Experimentally, K2TeBr6 (Fm-3m) has a volume of 34.47 Å³/atom (diffraction). DFT (r2SCAN) predicts that tetragonal potassium hexabromotellurate has a volume of 34.3 Å³ per atom.